First-principles data

crystal  symmetry  system  theory  remark  result  measured
Zn₃SeTe₂  No. 164  -  SevenNet-l3i5 (machine-learned potential)  -  lowest zone-centre optic mode frequency (negative when imaginary) -65.95 cm-1  -
Zr₃Mo₃Si₂  No. 155  -  PBEsol+SOC  -  D(E) averaged from about 0.2 eV below to about 0.2 eV above EF 1.069 states/eV per atom  -
Ni₂GeSi  No. 31  ε_[100] = -3.6%, uniaxial  SevenNet-0 (machine-learned potential)  -  E(ε) − E(0) 1.175 meV/atom; uniaxial tensile stress (negative in compression) -0.756 GPa  -
HfSnSi₂O₈  No. 47  -  GGA-PBEsol  -  volume 10.2 Å3/atom  -
rhombohedral perovskite LaAlO₃  -  -  r²SCAN  -  hole conductivity effective mass (directional harmonic mean) 1.636 m_0  -
BaSrHf₂O₆  No. 123  at the lattice parameters of BaSrTi₂O₆  GGA-PBEsol  -  average nearest-neighbor distance 2.128 angstrom; average distance from the Hf site to its 6 nearest neighbors 1.967 angstrom  -
Mo₃WS₈  No. 25  -  HSE06@PBE  -  calculated Eg 1.26 eV  -
GaAlNAs  No. 25  ε_[001] = -3%, uniaxial  GGA-PBE  -  D(E) averaged from about 0.2 eV below to about 0.2 eV above EF 0.115 states/eV per atom  -
ZrTiTe₄  -  free-standing 2D crystal, isotropic in-plane strain of +2.4%  GGA-PBEsol  doubtful; without LO-TO splitting  maximum zone-center phonon frequency (no LO-TO splitting) 244 cm-1  -
La₄Y₂O₉  No. 12  -  HSE06@PBE  -  calculated Eg 5.60 eV  -
wurtzite CdSe  No. 186  -  GGA-PBE  -  formation energy from the elements -0.62 eV/atom  formation enthalpy -136 kJ/mol
MoNbN₂  No. 123  -  GGA-PBEsol  -  elastic stiffness coefficient c13 162.3 GPa; elastic stiffness coefficient c33 710.6 GPa; elastic stiffness coefficient c44 39.28 GPa; Poisson's ratio from the Hill-averaged bulk and shear moduli 0.370  -
YTaO₄  No. 119  (001)-plane biaxial strain: +1.6%  MACE-MPA-0+D3(BJ) (machine-learned potential)  -  E(ε) − E(0) 5.655 meV/atom; average in-plane stress (σxx + σyy)/2 (tensile > 0) 3.765 GPa  -
Ru₆PtNi  No. 187  -  MACE-MPA-0 (machine-learned potential)  -  G_VRH 158.4 GPa; modulus of elasticity (Hill average) 407.9 GPa; elastic stiffness coefficient c11 567.1 GPa; elastic stiffness coefficient c12 215.8 GPa; elastic stiffness coefficient c13 196.2 GPa; elastic stiffness coefficient c33 532.9 GPa  -
GaSb  No. 186  at the lattice parameters of InSb  PET-OMat-S (machine-learned potential)  -  elastic stiffness coefficient c44 19.34 GPa; Poisson's ratio from the Hill-averaged bulk and shear moduli 0.057; polycrystalline P-wave velocity 3.228 km s⁻¹; shear sound speed (polycrystalline) 2.213 km s⁻¹; θD^el 216.3 K  unstrained GaSb (F-43m): longitudinal speed of sound 4.3 km/s, transverse speed of sound 2.52 km/s, Debye temperature 269 K; unstrained GaSb (sphalerite, F-43m): Poisson's ratio 0.3
Hf₃TiC₄  No. 65  shear strain of +4.5% between the [010] and [100] directions  GGA-PBE  -  average nearest-neighbor distance 2.273 angstrom; shortest Hf–X distance (X in the first shell) 2.287 angstrom; d_max from Hf to its first coordination shell 2.324 angstrom  -
Se  No. 152  -  HSE06  -  calculated min. direct gap 1.125 eV  smallest direct gap 1.95 eV (at an unstated temperature)
RuFe₆  No. 12  ε_[010] = -1.5%, uniaxial  GGA-PBEsol  -  magnetic moment per atom 2.00 μB per atom  -
Hf₃TiAl₂C₂  No. 156  (101̄0)-plane biaxial strain: -1.5%  vdW-DF-C09  -  D(E) averaged from about 0.2 eV below to about 0.2 eV above EF 0.321 states/eV per atom  -
Cu₃PS₄  No. 7  -  LDA  doubtful: it includes the strain energy of another functional's geometry  relative energy E_rel (reference: Pmn21 ordering) 131.0 meV/atom  -
In₂GaSb₂As  No. 8  -  PET-MAD-S 1.6 (machine-learned potential)  -  lowest zone-centre optic mode frequency (negative when imaginary) 50.38 cm-1  -
HfZrS4  Pc  -  PBE0@PBE  -  calculated Eg 2.25 eV  -
Ga₂S₂Te  No. 109  (001)-plane biaxial strain: +3.6%  r2SCAN+D3(BJ)  -  calculated Eg 2.44 eV  -
ZrWGe₂  No. 187  -  GGA-PBE  -  calculated Eg 0.00 eV  -
Sn₇C₃Ge₄  No. 160  -  GGA-PBE  -  volume 23.8 Å3/atom  -
FeCoTe2  -  sheet, +2.25% biaxial strain in its plane  LDA (VWN)  doubtful  D(E) averaged from about 0.2 eV below to about 0.2 eV above EF 0.554 states/eV per atom  -
Ga₂AlP₃  No. 156  (112̄0)-plane biaxial strain: +0.5%  PBE0@PBE  -  calculated Eg 2.93 eV  -
MgZn₂Te₃  No. 156  (112̄0)-plane biaxial strain: -1.6%  HSE06@PBE  -  calculated Eg 2.12 eV  -
2H-WSe₂  -  ε_[0001] = -1.2%, uniaxial  B3LYP  -  calculated Eg 1.76 eV  unstrained WSe2 (2H, P63/mmc): band gap 1.2 eV
In₂B₃N₄P  No. 44  -  GGA-PBEsol  -  volume 10.5 Å3/atom  -
GaInPSb  No. 160  ε_[0001] = +1.6%, uniaxial  HSE06  -  calculated Eg 0.67 eV  -
Na₃BiO₄  No. 121  -  r²SCAN  -  G_VRH 13.83 GPa; modulus of elasticity (Hill average) 37.70 GPa; elastic stiffness coefficient c11 52.85 GPa; elastic stiffness coefficient c12 42.18 GPa; elastic stiffness coefficient c13 41.97 GPa  -